Relaxed structures from a DFT study of interstitial Pd in AlSb (F-43m)

They can include metastable forms and reference structures, such as a clean host or a free molecule. Learned potentials proposed many of the starting structures, and made any amorphous part.

A periodic cell (Al27PdSb27, charge +2), relaxed in r2SCAN+rVV10 with forces of up to 0.12 eV/Å left:
55
Lattice="9.2372 0 -9.2372 0 9.2372 -9.2372 9.2372 9.2372 0" pbc="T T T"
Al 15.411 15.41 -18.47
Sb 10.775 10.746 -16.94
Sb 13.86 13.831 -16.938
Sb 16.929 16.94 -16.934
Al 12.353 15.434 -15.367
Al 18.463 15.412 -15.412
Sb 10.764 7.666 -13.853
Sb 13.853 10.694 -13.854
Sb 16.924 13.844 -13.861
Sb 13.861 17.024 -13.855
Sb 7.713 10.793 -13.85
Sb 10.786 13.836 -13.844
Pd 13.84 13.864 -13.83
Al 9.222 3.083 -12.303
Al 9.233 9.24 -12.325
Al 12.324 12.286 -12.318
Al 9.25 15.414 -12.302
Al 15.367 15.436 -12.344
Sb 10.772 4.608 -10.78
Sb 7.688 7.678 -10.781
Sb 13.854 7.666 -10.77
Sb 10.771 10.742 -10.77
Sb 4.629 10.792 -10.771
Sb 16.935 10.754 -10.776
Sb 7.708 13.843 -10.772
Sb 13.849 13.838 -10.777
Sb 10.784 16.943 -10.783
Al 6.177 3.085 -9.248
Al 12.295 3.081 -9.232
Al 3.066 6.179 -9.245
Al 9.238 6.164 -9.238
Al 6.148 9.245 -9.239
Al 12.328 9.237 -9.234
Al 9.238 12.314 -9.236
Sb 7.704 4.607 -7.697
Sb 4.626 7.668 -7.706
Sb 10.787 7.671 -7.69
Sb 7.698 10.75 -7.697
Sb 13.846 10.793 -7.709
Sb 10.77 13.849 -7.706
Al 6.181 0.057 -6.182
Al 3.078 3.103 -6.16
Al 9.257 3.084 -6.176
Al 6.163 6.152 -6.158
Al 3.064 9.211 -6.173
Al 9.244 9.24 -6.153
Al 6.148 12.299 -6.151
Sb 4.619 4.616 -4.62
Sb 7.711 7.669 -4.624
Sb 10.763 10.795 -4.631
Al 3.059 0.056 -3.064
Al 6.161 3.102 -3.082
Al 3.078 6.153 -3.08
Al 6.176 9.213 -3.064
Al 9.236 9.232 -0.004

A periodic cell (Al27PdSb27, charge +2, atomic moments summing to 1.1 μB), relaxed in r2SCAN+rVV10:
55
Lattice="9.2372 0 -9.2372 0 9.2372 -9.2372 9.2372 9.2372 0" pbc="T T T"
Al 15.411 15.421 -18.421
Sb 10.779 10.753 -16.917
Sb 13.855 13.841 -16.88
Sb 16.92 16.983 -16.912
Al 18.426 15.421 -15.402
Sb 16.866 13.842 -13.85
Pd 13.789 13.894 -13.887
Sb 10.741 7.662 -13.831
Sb 13.843 10.646 -13.841
Sb 7.72 10.833 -13.833
Sb 10.828 13.848 -13.844
Sb 13.851 17.096 -13.841
Al 6.101 6.247 -12.337
Al 12.3 6.153 -12.296
Al 9.216 9.244 -12.32
Al 12.324 12.233 -12.317
Al 18.43 12.323 -12.281
Al 9.277 15.431 -12.278
Sb 10.752 4.61 -10.759
Sb 7.681 7.705 -10.767
Sb 16.913 10.749 -10.775
Sb 10.755 10.751 -10.76
Sb 13.832 13.844 -10.81
Sb 7.714 13.872 -10.751
Sb 10.789 16.985 -10.769
Sb 13.839 7.66 -10.739
Sb 4.627 10.832 -10.737
Al 6.169 3.089 -9.256
Al 12.287 15.417 -9.257
Al 9.23 0.02 -9.226
Al 12.284 3.091 -9.2
Al 9.221 6.171 -9.234
Al 6.134 9.243 -9.232
Al 12.32 9.247 -9.222
Al 9.224 12.314 -9.223
Sb 7.699 4.611 -7.698
Sb 4.615 7.663 -7.705
Sb 10.758 7.71 -7.702
Sb 7.691 10.75 -7.689
Sb 13.834 10.824 -7.714
Sb 10.747 13.863 -7.699
Al 6.178 0.112 -6.167
Al 3.063 3.118 -6.151
Al 9.266 3.091 -6.175
Al 6.158 6.152 -6.157
Al 3.042 9.17 -6.17
Al 12.345 6.278 -6.126
Al 9.235 9.244 -6.136
Al 6.123 12.232 -6.13
Sb 4.61 4.623 -4.607
Sb 7.715 7.661 -4.619
Sb 10.74 10.823 -4.62
Al 6.161 3.123 -3.062
Al 3.052 0.114 -3.041
Al 6.171 9.165 -3.042

A periodic cell (Al27PdSb27, charge +4), relaxed in r2SCAN+rVV10 with forces of up to 0.12 eV/Å left:
55
Lattice="9.2372 0 -9.2372 0 9.2372 -9.2372 9.2372 9.2372 0" pbc="T T T"
Al 9.222 9.31 -18.353
Sb 13.836 13.831 -16.979
Sb 10.814 10.803 -16.89
Sb 16.932 16.862 -16.935
Al 6.276 9.311 -15.399
Al 15.349 12.324 -15.417
Al 9.281 12.352 -15.348
Sb 13.831 16.897 -14.052
Sb 10.781 7.664 -13.858
Sb 13.842 10.745 -13.886
Sb 16.891 13.829 -13.873
Sb 7.742 10.802 -13.806
Sb 10.802 13.912 -13.805
Al 12.265 12.243 -12.357
Al 6.166 6.173 -12.266
Al 3.118 9.227 -12.269
Al 9.247 9.201 -12.331
Al 15.35 9.235 -12.322
Pd 12.901 15.959 -11.742
Sb 10.771 4.605 -10.799
Sb 7.696 7.695 -10.77
Sb 13.829 7.679 -10.797
Sb 10.744 10.739 -10.776
Sb 16.932 10.739 -10.81
Sb 4.625 10.767 -10.768
Sb 13.872 13.649 -10.787
Sb 7.645 13.836 -10.779
Sb 10.585 16.919 -10.821
Al 9.23 6.143 -9.278
Al 15.357 6.166 -9.263
Al 12.31 9.228 -9.269
Al 9.217 12.327 -9.278
Al 3.127 6.192 -9.249
Al 6.168 9.251 -9.244
Al 6.276 3.037 -9.111
Sb 10.726 7.71 -7.754
Sb 10.782 13.835 -7.76
Sb 4.63 7.704 -7.712
Sb 13.833 10.732 -7.698
Sb 7.689 10.797 -7.702
Sb 7.748 4.642 -7.648
Al 12.235 6.129 -6.279
Al 3.092 3.075 -6.155
Al 6.12 6.149 -6.176
Al 3.068 9.203 -6.162
Al 9.206 9.236 -6.185
Al 0.026 6.14 -6.146
Sb 7.626 7.719 -4.665
Sb 4.604 4.605 -4.63
Sb 10.77 10.713 -4.641
Al 0.013 3.072 -3.072
Al 6.126 3.081 -3.097
Al 3.075 6.143 -3.092
Al 9.096 6.142 -3.149
Al 3.055 3.075 -0.036

A periodic cell (Al27PdSb27), relaxed in r2SCAN+rVV10:
55
Lattice="9.2372 0 -9.2372 0 9.2372 -9.2372 9.2372 9.2372 0" pbc="T T T"
Sb 10.804 10.74 -16.966
Sb 16.972 16.891 -16.968
Sb 13.821 13.882 -16.937
Al 9.24 12.251 -15.451
Al 15.458 18.453 -15.453
Al 15.345 12.374 -15.343
Sb 7.703 10.763 -13.869
Sb 10.669 13.854 -13.888
Sb 13.876 17.028 -13.868
Sb 10.777 7.705 -13.842
Sb 13.828 10.785 -13.828
Sb 16.946 13.878 -13.825
Pd 13.278 14.428 -13.276
Al 6.17 6.181 -12.286
Al 12.314 6.155 -12.31
Al 9.239 9.245 -12.304
Al 12.291 12.324 -12.287
Sb 10.769 4.63 -10.766
Sb 7.692 7.729 -10.751
Sb 13.844 7.705 -10.774
Sb 16.972 10.739 -10.805
Sb 4.623 10.788 -10.779
Sb 10.754 10.801 -10.754
Sb 7.679 13.853 -10.78
Sb 10.808 16.897 -10.804
Sb 13.896 13.85 -10.669
Al 9.271 18.43 -9.268
Al 3.084 6.16 -9.205
Al 9.229 6.169 -9.227
Al 12.305 9.246 -9.237
Al 6.152 9.264 -9.21
Al 15.459 12.248 -9.238
Al 9.21 12.337 -9.211
Sb 7.705 4.604 -7.702
Sb 4.626 7.7 -7.681
Sb 10.75 7.731 -7.692
Sb 7.655 10.828 -7.658
Sb 13.874 10.759 -7.703
Sb 10.784 13.85 -7.682
Al 3.099 3.066 -6.163
Al 6.165 6.141 -6.16
Al 12.284 6.19 -6.163
Al 9.208 9.267 -6.152
Al 0.018 6.144 -6.138
Al 3.09 9.229 -6.141
Sb 4.618 4.619 -4.618
Sb 7.682 7.705 -4.625
Sb 10.782 10.785 -4.624
Al 3.077 0.02 -3.074
Al 0.016 3.084 -3.083
Al 6.162 3.069 -3.095
Al 9.203 6.164 -3.077
Al 6.142 9.231 -3.088
Al 3.083 3.085 -0.01
Al 6.137 6.146 -0.01

A periodic cell (Al27PdSb27, charge -2), relaxed in r2SCAN+rVV10:
55
Lattice="9.2372 0 -9.2372 0 9.2372 -9.2372 9.2372 9.2372 0" pbc="T T T"
Sb 13.884 13.874 -17.058
Sb 10.815 10.759 -16.956
Sb 16.975 16.913 -16.975
Al 6.207 9.234 -15.441
Al 9.248 12.279 -15.432
Al 12.398 15.322 -15.399
Al 14.651 13.051 -14.657
Sb 10.783 7.687 -13.871
Sb 7.723 10.756 -13.871
Sb 17.066 13.844 -13.9
Sb 10.638 13.862 -13.855
Sb 13.881 17.061 -13.877
Sb 13.812 10.681 -13.803
Pd 13.231 14.413 -13.232
Al 15.406 15.3 -12.414
Al 9.239 9.205 -12.296
Al 6.173 12.297 -12.322
Al 12.323 12.293 -12.312
Sb 10.784 4.602 -10.786
Sb 7.654 7.659 -10.816
Sb 13.868 7.689 -10.788
Sb 4.654 10.75 -10.766
Sb 16.961 10.755 -10.814
Sb 7.728 13.829 -10.783
Sb 10.819 16.904 -10.811
Sb 10.748 10.773 -10.749
Sb 13.867 13.858 -10.632
Al 9.253 6.183 -9.258
Al 3.114 12.303 -9.269
Al 9.282 18.45 -9.278
Al 3.098 6.166 -9.185
Al 12.296 9.21 -9.241
Al 6.286 9.287 -9.189
Al 9.172 12.217 -9.168
Al 15.438 12.275 -9.242
Sb 7.721 4.609 -7.718
Sb 4.662 7.725 -7.711
Sb 10.802 7.671 -7.662
Sb 13.874 10.752 -7.722
Sb 10.789 13.828 -7.729
Sb 7.547 10.934 -7.538
Al 9.192 9.289 -6.275
Al 0.058 6.137 -6.197
Al 6.171 6.151 -6.169
Al 3.104 9.206 -6.163
Al 12.327 12.296 -6.173
Sb 7.715 7.718 -4.657
Sb 4.633 4.601 -4.633
Sb 10.782 10.743 -4.649
Al 3.105 0.032 -3.093
Al 3.089 6.142 -3.092
Al 9.187 6.169 -3.085
Al 6.169 9.2 -3.102
Al 9.278 12.294 -3.115
Al 6.193 6.143 -0.061

A periodic cell (Al27PdSb27, charge -1, atomic moments summing to 0.3 μB), relaxed in r2SCAN+rVV10:
55
Lattice="9.2372 0 -9.2372 0 9.2372 -9.2372 9.2372 9.2372 0" pbc="T T T"
Sb 13.844 13.904 -17.005
Sb 16.954 16.922 -16.951
Sb 10.801 10.769 -16.943
Al 9.237 12.287 -15.417
Al 12.334 15.365 -15.391
Al 15.417 18.466 -15.417
Al 15.237 12.492 -15.237
Sb 7.7 10.767 -13.862
Sb 10.7 13.848 -13.85
Sb 13.861 16.992 -13.864
Sb 10.777 7.72 -13.844
Sb 13.815 10.772 -13.811
Sb 17.015 13.894 -13.845
Pd 13.442 14.192 -13.453
Al 12.313 6.163 -12.312
Al 9.214 9.225 -12.292
Al 6.162 12.315 -12.32
Al 12.278 12.293 -12.272
Al 15.385 15.354 -12.346
Sb 10.772 4.626 -10.767
Sb 7.657 7.685 -10.776
Sb 13.843 7.72 -10.775
Sb 4.632 10.772 -10.773
Sb 16.943 10.769 -10.801
Sb 7.714 13.853 -10.781
Sb 10.789 16.935 -10.785
Sb 10.723 10.766 -10.725
Sb 13.85 13.854 -10.698
Al 3.081 6.175 -9.216
Al 9.23 6.174 -9.233
Al 12.289 9.227 -9.214
Al 6.199 9.276 -9.203
Al 9.189 12.291 -9.182
Al 15.413 12.287 -9.238
Sb 7.701 4.61 -7.703
Sb 4.634 7.72 -7.701
Sb 10.762 7.696 -7.66
Sb 13.861 10.765 -7.701
Sb 10.789 13.85 -7.707
Sb 7.598 10.882 -7.589
Al 3.091 3.076 -6.156
Al 0.049 6.164 -6.17
Al 6.165 6.164 -6.162
Al 9.206 9.281 -6.184
Al 3.098 9.23 -6.146
Sb 4.623 4.63 -4.617
Sb 7.705 7.715 -4.627
Sb 10.786 10.771 -4.623
Al 3.09 0.012 -3.08
Al 0.027 3.075 -3.088
Al 9.223 6.173 -3.076
Al 6.147 9.226 -3.095
Al 0.011 -0.001 -0.011
Al 3.093 3.078 -0.018
Al 6.172 6.168 -0.046

A periodic cell (Al27PdSb27, charge +1, atomic moments summing to 0.6 μB), relaxed in r2SCAN+rVV10:
55
Lattice="9.2372 0 -9.2372 0 9.2372 -9.2372 9.2372 9.2372 0" pbc="T T T"
Sb 10.779 10.756 -16.939
Sb 13.855 13.845 -16.935
Sb 16.929 16.947 -16.934
Al 15.377 12.29 -15.38
Al 12.35 15.425 -15.366
Al 18.46 15.403 -15.412
Sb 10.762 7.672 -13.855
Sb 13.853 10.695 -13.856
Sb 10.787 13.843 -13.852
Sb 16.927 13.852 -13.856
Sb 13.86 17.025 -13.856
Sb 7.714 10.796 -13.849
Pd 13.84 13.861 -13.83
Al 9.234 9.233 -12.323
Al 12.328 12.279 -12.32
Al 18.461 12.316 -12.305
Al 9.256 15.402 -12.302
Al 15.366 15.428 -12.342
Sb 10.771 4.613 -10.778
Sb 7.69 7.688 -10.781
Sb 13.853 7.671 -10.769
Sb 4.63 10.796 -10.77
Sb 10.776 10.754 -10.774
Sb 16.933 10.758 -10.78
Sb 13.855 13.848 -10.778
Sb 7.71 13.852 -10.77
Sb 10.785 16.95 -10.783
Al 6.175 3.078 -9.247
Al 12.301 3.078 -9.233
Al 9.238 6.163 -9.237
Al 6.151 9.238 -9.238
Al 12.326 9.231 -9.234
Al 9.237 12.306 -9.236
Al 6.171 15.4 -9.228
Al 12.304 15.405 -9.249
Sb 7.704 4.612 -7.7
Sb 4.624 7.672 -7.708
Sb 10.786 7.684 -7.69
Sb 7.693 10.763 -7.693
Sb 13.846 10.796 -7.71
Sb 10.768 13.854 -7.708
Al 6.179 0.054 -6.178
Al 3.076 3.098 -6.163
Al 9.254 3.078 -6.174
Al 6.164 6.149 -6.158
Al 3.062 9.2 -6.176
Al 9.241 9.235 -6.155
Sb 4.619 4.618 -4.62
Sb 7.715 7.672 -4.621
Sb 10.763 10.798 -4.631
Al 3.062 0.054 -3.066
Al 6.164 3.098 -3.079
Al 3.076 6.149 -3.08
Al 6.175 9.2 -3.066
Al 9.236 9.233 -0.003

A periodic cell (Al27PdSb27, charge +3, atomic moments summing to 0.5 μB), relaxed in r2SCAN+rVV10:
55
Lattice="9.2372 0 -9.2372 0 9.2372 -9.2372 9.2372 9.2372 0" pbc="T T T"
Sb 13.841 13.833 -16.978
Sb 10.815 10.798 -16.894
Sb 16.933 16.886 -16.936
Al 9.271 12.343 -15.358
Al 15.357 12.32 -15.417
Sb 13.853 16.908 -14.041
Sb 10.776 7.665 -13.861
Sb 13.852 10.743 -13.882
Sb 16.9 13.822 -13.866
Sb 7.738 10.798 -13.81
Sb 10.804 13.89 -13.818
Al 12.275 12.247 -12.353
Al 6.154 6.182 -12.303
Al 3.102 9.218 -12.291
Al 9.245 9.201 -12.323
Al 15.366 9.228 -12.321
Pd 12.913 15.972 -11.725
Sb 10.768 4.601 -10.798
Sb 7.689 7.688 -10.778
Sb 13.833 7.68 -10.798
Sb 10.748 10.741 -10.774
Sb 4.614 10.756 -10.781
Sb 16.928 10.751 -10.802
Sb 13.867 13.667 -10.777
Sb 7.652 13.836 -10.783
Sb 10.597 16.921 -10.79
Al 9.23 6.147 -9.274
Al 3.09 6.194 -9.25
Al 15.366 6.167 -9.261
Al 12.312 9.225 -9.262
Al 9.215 12.321 -9.271
Al 6.16 9.245 -9.246
Al 9.213 0.092 -9.137
Al 6.256 3.05 -9.134
Sb 7.74 4.638 -7.655
Sb 4.621 7.694 -7.715
Sb 10.735 7.701 -7.745
Sb 13.835 10.747 -7.702
Sb 7.687 10.785 -7.706
Sb 10.776 13.827 -7.74
Al 12.256 6.133 -6.258
Al 6.257 0.091 -6.175
Al 0.01 6.146 -6.153
Al 6.122 6.151 -6.172
Al 3.075 9.203 -6.157
Al 9.211 9.234 -6.184
Al 12.313 12.309 -6.157
Sb 7.645 7.704 -4.66
Sb 4.601 4.601 -4.631
Sb 10.774 10.712 -4.629
Al 6.126 3.08 -3.092
Al 3.072 6.143 -3.091
Al 9.131 6.14 -3.134
Al 9.243 12.306 -3.083
Al 3.064 3.076 -0.035

A periodic cell (Al27PdSb27, charge +1, atomic moments summing to 0.5 μB), relaxed in r2SCAN+rVV10 with forces of up to 0.13 eV/Å left:
55
Lattice="9.2372 0 -9.2372 0 9.2372 -9.2372 9.2372 9.2372 0" pbc="T T T"
Sb 10.724 10.711 -16.899
Sb 13.832 13.823 -16.934
Sb 16.91 16.915 -16.947
Al 9.185 12.262 -15.366
Al 18.465 15.403 -15.408
Sb 13.817 16.884 -13.99
Sb 13.848 10.759 -13.856
Sb 16.936 13.841 -13.874
Sb 10.763 7.678 -13.849
Sb 7.644 10.728 -13.827
Sb 10.725 13.798 -13.834
Al 12.295 6.15 -12.302
Al 9.254 9.252 -12.31
Al 12.321 12.308 -12.312
Al 15.406 15.391 -12.327
Pd 5.312 8.396 -11.498
Sb 10.755 4.589 -10.772
Sb 7.803 7.655 -10.751
Sb 13.839 7.688 -10.781
Sb 10.776 10.783 -10.77
Sb 16.924 10.756 -10.786
Sb 4.577 10.887 -10.764
Sb 13.857 13.849 -10.793
Sb 7.674 13.858 -10.777
Sb 10.757 16.918 -10.799
Al 15.373 12.299 -9.261
Al 12.316 15.405 -9.264
Al 12.222 3.064 -9.162
Al 9.226 6.078 -9.165
Al 15.359 6.146 -9.237
Al 6.114 9.23 -9.241
Al 12.295 9.22 -9.243
Al 9.217 12.323 -9.248
Sb 7.654 4.559 -7.669
Sb 4.603 7.677 -7.691
Sb 10.756 7.676 -7.699
Sb 7.679 10.76 -7.726
Sb 13.824 10.777 -7.721
Sb 10.762 13.862 -7.723
Al 6.134 6.149 -6.154
Al 12.225 6.074 -6.171
Al 9.209 9.229 -6.174
Al 15.369 9.247 -6.199
Al 6.146 12.301 -6.16
Al 12.292 12.326 -6.177
Al 3.075 9.214 -6.141
Sb 4.584 4.619 -4.628
Sb 7.681 7.681 -4.63
Sb 10.765 10.761 -4.648
Al 6.141 3.111 -3.092
Al 9.209 6.152 -3.083
Al 6.148 9.223 -3.085
Al 12.29 9.247 -3.088
Al 9.224 12.301 -3.085
Al 9.212 9.209 -0.018

A periodic cell (Al27PdSb27, charge +1, atomic moments summing to 0.5 μB), relaxed in r2SCAN+rVV10 with forces of up to 0.13 eV/Å left:
55
Lattice="9.2372 0 -9.2372 0 9.2372 -9.2372 9.2372 9.2372 0" pbc="T T T"
Sb 13.83 13.89 -16.961
Sb 10.771 10.779 -16.938
Sb 16.949 16.955 -16.929
Al 9.242 6.176 -15.402
Al 6.176 9.246 -15.372
Al 9.25 12.311 -15.372
Al 15.365 12.354 -15.429
Al 12.329 15.397 -15.362
Sb 10.788 7.699 -13.87
Sb 13.817 10.817 -13.896
Sb 16.901 13.887 -13.89
Sb 7.732 10.754 -13.824
Sb 10.77 13.867 -13.842
Sb 13.856 16.95 -13.843
Al 15.386 9.325 -12.377
Al 18.423 12.343 -12.371
Al 6.143 6.169 -12.312
Al 9.282 9.213 -12.272
Al 6.186 12.315 -12.306
Al 12.308 12.339 -12.308
Sb 10.778 4.543 -10.795
Sb 7.683 7.692 -10.774
Sb 13.961 7.725 -10.783
Sb 4.62 10.78 -10.79
Sb 10.79 10.801 -10.763
Sb 16.932 10.793 -10.788
Sb 7.709 13.876 -10.783
Sb 13.853 13.86 -10.771
Sb 10.778 16.946 -10.776
Pd 11.358 7.134 -10.215
Al 9.235 0.017 -9.25
Al 6.143 9.239 -9.253
Al 3.076 6.167 -9.24
Al 9.211 6.174 -9.221
Al 12.31 9.265 -9.222
Al 3.09 12.305 -9.23
Al 9.241 12.348 -9.242
Al 15.388 12.32 -9.239
Al 6.19 15.405 -9.22
Sb 7.704 4.591 -7.685
Sb 4.618 7.7 -7.705
Sb 7.66 10.816 -7.738
Sb 13.867 10.765 -7.681
Sb 10.78 13.867 -7.695
Sb 10.751 7.705 -7.591
Al 3.079 3.091 -6.163
Al 6.165 6.18 -6.168
Al 3.071 9.239 -6.179
Al 9.181 9.329 -6.165
Sb 4.647 4.597 -4.623
Sb 7.69 7.721 -4.628
Sb 10.77 10.795 -4.622
Al 3.067 0.014 -3.081
Al 3.124 6.184 -3.116
Al 9.236 6.191 -3.083

A periodic cell (Al27PdSb27), relaxed in r2SCAN+rVV10 with forces of up to 0.20 eV/Å left:
55
Lattice="9.2372 0 -9.2372 0 9.2372 -9.2372 9.2372 9.2372 0" pbc="T T T"
Sb 13.755 13.859 -16.964
Sb 10.814 10.792 -16.917
Sb 16.996 17.08 -16.93
Pd 16.256 14.572 -16.213
Al 12.351 9.263 -15.364
Al 9.268 12.337 -15.381
Al 15.418 12.341 -15.365
Al 9.251 6.191 -15.318
Sb 13.931 16.916 -13.864
Sb 10.804 7.748 -13.81
Sb 7.736 10.811 -13.825
Sb 13.882 10.816 -13.824
Sb 10.79 13.878 -13.828
Sb 17.018 13.866 -13.691
Al 12.345 6.188 -12.292
Al 3.161 9.212 -12.328
Al 9.267 9.28 -12.269
Al 15.42 9.263 -12.294
Al 6.202 12.349 -12.293
Al 12.331 12.346 -12.288
Al 9.254 15.418 -12.296
Al 6.199 6.181 -12.242
Sb 10.818 4.632 -10.754
Sb 4.68 10.762 -10.782
Sb 16.988 10.781 -10.761
Sb 7.721 13.892 -10.751
Sb 10.85 16.93 -10.783
Sb 7.741 7.73 -10.728
Sb 13.871 7.739 -10.748
Sb 10.794 10.829 -10.729
Sb 13.877 13.871 -10.74
Al 0.102 9.253 -9.267
Al 3.105 12.265 -9.278
Al 6.204 3.091 -9.23
Al 3.113 6.164 -9.194
Al 9.274 6.168 -9.21
Al 15.412 6.2 -9.231
Al 6.196 9.249 -9.19
Al 12.333 9.272 -9.205
Al 9.251 12.364 -9.187
Sb 7.725 4.635 -7.68
Sb 4.646 7.717 -7.663
Sb 10.793 7.727 -7.673
Sb 7.719 10.798 -7.659
Sb 13.883 10.82 -7.686
Sb 10.797 13.901 -7.647
Al 6.185 0.064 -6.136
Al 3.117 3.117 -6.145
Al 6.186 6.174 -6.132
Al 12.313 6.178 -6.137
Al 9.257 9.258 -6.134
Sb 4.649 4.643 -4.586
Sb 7.718 7.722 -4.596
Sb 10.855 10.763 -4.616
Al 0.109 3.033 -3.042

A periodic cell (Al27PdSb27), relaxed in r2SCAN+rVV10:
55
Lattice="9.2372 0 -9.2372 0 9.2372 -9.2372 9.2372 9.2372 0" pbc="T T T"
Sb 10.734 10.784 -16.96
Sb 13.835 13.851 -16.932
Sb 16.845 16.948 -16.939
Al 6.152 9.268 -15.353
Al 18.437 15.372 -15.383
Sb 13.784 10.717 -13.913
Sb 10.767 13.849 -13.865
Sb 16.892 13.829 -13.872
Sb 10.747 7.668 -13.839
Sb 7.707 10.79 -13.827
Sb 13.843 16.943 -13.847
Al 12.302 6.149 -12.302
Al 9.23 9.22 -12.302
Al 3.096 9.265 -12.301
Al 6.156 12.321 -12.297
Al 12.292 12.274 -12.345
Al 18.45 12.308 -12.327
Al 15.375 15.383 -12.322
Sb 10.752 16.943 -10.85
Sb 10.753 4.606 -10.78
Sb 7.68 7.681 -10.78
Sb 13.834 7.695 -10.773
Sb 10.764 10.764 -10.77
Sb 16.885 10.769 -10.812
Sb 13.827 13.823 -10.81
Sb 7.694 13.86 -10.764
Sb 4.626 10.786 -10.749
Al 18.424 9.249 -9.268
Al 12.319 15.368 -9.264
Al 12.297 3.081 -9.232
Al 9.222 6.145 -9.235
Al 15.365 6.14 -9.246
Al 6.161 9.223 -9.228
Al 12.304 9.23 -9.224
Al 9.217 12.296 -9.241
Al 15.363 12.301 -9.244
Pd 1.102 7.281 -8.126
Sb 7.676 4.602 -7.71
Sb 4.622 7.668 -7.717
Sb 10.762 7.687 -7.696
Sb 7.691 10.765 -7.691
Sb 13.841 10.773 -7.682
Sb 10.767 13.79 -7.691
Al 9.224 3.081 -6.16
Al 6.157 6.146 -6.161
Al 12.309 6.161 -6.152
Al 2.992 9.159 -6.234
Al 9.236 9.229 -6.152
Al 6.115 12.277 -6.166
Al 3.095 3.079 -6.122
Sb 4.623 4.628 -4.599
Sb 7.685 7.69 -4.626
Sb 10.773 10.774 -4.612
Al 9.213 6.134 -3.097
Al 6.112 9.222 -3.113

A periodic cell (Al27PdSb27, charge -1, atomic moments summing to 0.3 μB), relaxed in r2SCAN+rVV10:
55
Lattice="9.2372 0 -9.2372 0 9.2372 -9.2372 9.2372 9.2372 0" pbc="T T T"
Sb 10.777 10.758 -16.953
Sb 13.92 13.773 -17.018
Sb 17.001 16.888 -16.955
Al 9.313 12.357 -15.385
Al 15.39 18.417 -15.408
Sb 10.947 13.997 -14.049
Sb 10.781 7.663 -13.884
Sb 7.732 10.766 -13.931
Sb 13.85 10.756 -13.873
Sb 16.921 13.806 -13.87
Sb 13.894 16.954 -13.779
Al 9.259 9.237 -12.356
Al 6.196 12.286 -12.37
Al 12.286 12.36 -12.414
Al 9.325 15.335 -12.423
Al 15.404 15.352 -12.309
Al 12.307 18.449 -12.291
Sb 13.849 7.648 -10.867
Sb 7.769 13.832 -10.87
Sb 10.765 4.568 -10.789
Sb 7.72 7.687 -10.819
Sb 16.918 10.724 -10.782
Sb 4.643 10.771 -10.816
Sb 10.826 10.774 -10.834
Sb 13.858 13.81 -10.8
Sb 10.77 16.895 -10.792
Al 9.213 6.118 -9.267
Al 6.171 9.215 -9.274
Al 12.308 9.185 -9.26
Al 3.089 12.263 -9.261
Al 9.267 12.287 -9.296
Al 6.2 15.325 -9.304
Al 12.328 15.358 -9.26
Al 9.254 18.441 -9.252
Al 15.391 12.284 -9.248
Pd 14.254 7.995 -8.125
Sb 10.692 7.717 -7.758
Sb 7.705 4.577 -7.72
Sb 4.631 7.675 -7.73
Sb 7.715 10.766 -7.746
Sb 13.848 10.787 -7.71
Sb 10.784 13.817 -7.717
Al 12.595 6.404 -6.451
Al 6.161 6.121 -6.188
Al 3.088 9.209 -6.187
Al 9.189 9.205 -6.176
Al 6.159 12.255 -6.19
Al 12.294 12.27 -6.159
Al 9.244 15.331 -6.16
Sb 4.616 4.579 -4.648
Sb 7.694 7.657 -4.631
Sb 10.755 10.722 -4.627
Al 3.055 6.091 -3.111
Al 6.152 9.201 -3.115
Al 9.218 12.26 -3.087

A periodic cell (Al27PdSb27, charge -1, atomic moments summing to 0.3 μB), relaxed in r2SCAN+rVV10 with forces of up to 0.13 eV/Å left:
55
Lattice="9.2372 0 -9.2372 0 9.2372 -9.2372 9.2372 9.2372 0" pbc="T T T"
Al 9.246 9.256 -18.443
Sb 10.799 10.802 -16.927
Sb 13.872 13.817 -16.945
Sb 16.933 16.939 -16.945
Al 9.256 6.211 -15.391
Al 6.169 9.244 -15.392
Al 12.336 9.273 -15.374
Al 9.257 12.342 -15.384
Al 12.343 15.385 -15.427
Sb 7.712 10.793 -13.856
Sb 16.921 13.969 -13.869
Sb 13.853 16.942 -13.865
Sb 10.806 7.722 -13.845
Sb 13.834 10.827 -13.828
Sb 10.803 13.886 -13.845
Al 12.271 6.109 -12.295
Al 6.162 6.214 -12.296
Al 3.108 9.254 -12.321
Al 9.255 9.256 -12.311
Al 6.183 12.333 -12.305
Al 12.327 12.359 -12.28
Al 9.28 15.411 -12.285
Sb 10.654 4.48 -10.925
Sb 7.722 7.72 -10.758
Sb 13.844 7.678 -10.808
Sb 4.636 10.794 -10.77
Sb 10.8 10.795 -10.766
Sb 7.721 13.882 -10.763
Sb 10.805 16.974 -10.754
Sb 16.896 10.768 -10.688
Sb 13.885 13.889 -10.745
Al 12.283 3.113 -9.287
Al 9.271 6.098 -9.306
Al 12.334 9.211 -9.252
Al 6.162 3.098 -9.181
Al 3.105 6.19 -9.209
Al 15.377 6.159 -9.238
Al 6.183 9.261 -9.229
Al 9.282 12.354 -9.234
Sb 10.793 7.654 -7.753
Sb 7.721 4.654 -7.688
Sb 4.649 7.736 -7.67
Sb 7.737 10.81 -7.735
Sb 13.853 10.773 -7.697
Sb 10.809 13.886 -7.669
Al 9.28 9.218 -6.197
Al 3.129 3.093 -6.147
Al 6.184 6.179 -6.141
Al 6.213 12.318 -6.116
Pd 7.544 10.515 -4.841
Sb 10.835 10.751 -4.668
Sb 4.641 4.647 -4.604
Sb 7.741 7.677 -4.605
Al 9.035 12.122 -3.272
Al 6.184 9.246 -3.072
